Calculated properties

InAsS3 (Cmc21) by optB86b-vdW => volume 21.9 Å^3/atom
YNiSb (F-43m) by r2SCAN meta-GGA => volume 21.1 Å^3/atom; vs experiment: volume 20.96 Å³/atom (diffraction)
ScPtSi2 (Pnma), no spin by r2SCAN meta-GGA => volume 17.0 Å^3/atom
monoclinic Ti2S3 (C2/m) by r2SCAN meta-GGA => volume 17.5 Å^3/atom
rhombohedral VNi15Al4 (R-3m) by r2SCAN meta-GGA => volume 10.9 Å^3/atom
hexagonal CaNdIn (P6_3/mmc) by r2SCAN meta-GGA => volume 30.7 Å^3/atom
Ti2WO6 (P-31m) by r2SCAN+U+rVV10 => volume 10.6 Å^3/atom
monoclinic BiScO4 (P2/c) by r2SCAN+rVV10 => volume 12.5 Å^3/atom